vdW-DF2 run on Ni2Pd (Immm, No. 71) finished: V/N = 13.7 Å³/atom
PET-OMAD-S (machine-learned potential) run on Ga4P2SbAs (Cm, No. 8), (001) plane strained biaxially by +1.2% finished: V/N = 23.0 Å³/atom
PBEsol run on Ga6ScAlN8 (C2/m, No. 12) finished: V/N = 9.5 Å³/atom
PET-OMat-S (machine-learned potential) run on Co2Ru4WMo (P-6m2, No. 187), (0001) plane strained biaxially by -1% finished: V/N = 13.5 Å³/atom
vdW-DF-C09 run on Zn2MgS2Se (P3m1, No. 156) finished: V/N = 22.0 Å³/atom
PET-MAD-S 1.6 (machine-learned potential) run on ordered CdS0.2Te0.8 (I4/mmm, No. 139), under 1.5 GPa pressure finished: V/N = 26.1 Å³/atom
SevenNet-0+D3(BJ) (machine-learned potential) run on Zr3HfS2Se6 (Pm, No. 6) finished: V/N = 23.6 Å³/atom
r²SCAN run on Co2IrNb (P4/mmm, No. 123) finished: V/N = 12.9 Å³/atom
MACE-MPA-0 (machine-learned potential) run on Al5In2AsSb4P2 (Cm, No. 8), uniaxial strain ε = +0.5% along [100] finished: V/N = 27.4 Å³/atom
MACE-MPA-0 (machine-learned potential) run on Pt3Zn3AlIn (Amm2) finished: V/N = 15.7 Å³/atom
PBE run on MnHf5Sb2 (I4/mcm, No. 140) finished: V/N = 20.8 Å³/atom
PBEsol run on Co2RuSi6 (P-3m1, No. 164), uniaxial strain ε = +3% along [0001] finished: V/N = 13.3 Å³/atom
rigid-ion Morse (force field) run on SnTiSr2O6 (I4/m, No. 87), (100) plane strained biaxially by -3% (remark: doubtful) finished: V/N = 12.2 Å³/atom
r²SCAN run on alpha-elemental tin (Fd-3m, No. 227) finished: V/N = 35.4 Å³/atom [observed: volume 34.19 Å³/atom (diffraction)]
r²SCAN run on Nb2Sr3S7 (C2/m, No. 12), under 0.5 GPa pressure finished: V/N = 23.5 Å³/atom
LDA run on ScTiN2 (P4/mmm), at 15 GPa finished: V/N = 9.4 Å³/atom
CHGNet 0.3.0 (machine-learned potential) run on ordered Hg0.8Zn0.2Se (R3m, No. 160), (0001) plane strained biaxially by +0.5% finished: V/N = 29.4 Å³/atom
PET-OMat-S (machine-learned potential) run on ordered Ge0.1875Si0.8125 (Pm, No. 6), (001) plane strained biaxially by +1.5% finished: V/N = 21.5 Å³/atom
r2SCAN+rVV10 run on cubic perovskite strontium titanium trioxide, uniaxial strain ε = +1% along [110] finished: V/N = 11.9 Å³/atom [observed: unstrained SrTiO3 (Pm-3m): volume 11.91 Å³/atom (diffraction)]
PBEsol run on Pb3Si2C3 (P3m1) finished: V/N = 19.4 Å³/atom
PBE run on ordered MoGe0.5Sn0.5 (P3m1, No. 156) finished: V/N = 20.6 Å³/atom
GFN1-xTB (tight binding) run on fcc metallic silver finished: V/N = 18.9 Å³/atom [observed: volume 16.87 Å³/atom (diffraction)]
SCAN run on SnHfZnMgO6 (R3, No. 146), uniaxial strain ε = -1.2% along [0001] finished: V/N = 11.1 Å³/atom
PBEsol run on ScLu2YO6 (R3, No. 146), (11-20) plane strained biaxially by +0.5% finished: V/N = 14.1 Å³/atom
PET-OMat-S (machine-learned potential) run on nickelous oxide (R-3m, No. 166) finished: V/N = 9.4 Å³/atom [observed: NiO (Fm-3m): volume 9.11 Å³/atom (diffraction)]
PET-OMAD-S (machine-learned potential) run on Al4RhCo3 (Im-3m, No. 229), (110) plane strained biaxially by -0.75% finished: V/N = 11.7 Å³/atom
PBEsol run on FeNi (Pm-3m, No. 221) finished: V/N = 11.1 Å³/atom [observed: FeNi (P4/mmm): volume 11.49 Å³/atom (diffraction)]
MACE-MPA-0 (machine-learned potential) run on GeSi2N4 (Cc, No. 9) finished: V/N = 10.4 Å³/atom
LDA run on Zn4Hg2Se3Te3 (P3m1, No. 156) finished: V/N = 26.2 Å³/atom
AM05 run on Sb (Pm-3m), at 1.5 GPa finished: V/N = 28.3 Å³/atom [observed: Sb (Pm-3m) at ambient pressure: volume 31.55 Å³/atom (diffraction)]
LDA run on ordered W0.5Mo0.5O3 (P4cc, No. 103), (001) plane strained biaxially by -2.4% finished: V/N = 12.2 Å³/atom
PET-MAD-S 1.6 (machine-learned potential) run on magnesium silicon diphosphide (R-3m, No. 166) finished: V/N = 16.6 Å³/atom [observed: MgSiP2 (I-42d): volume 20.65 Å³/atom (diffraction)]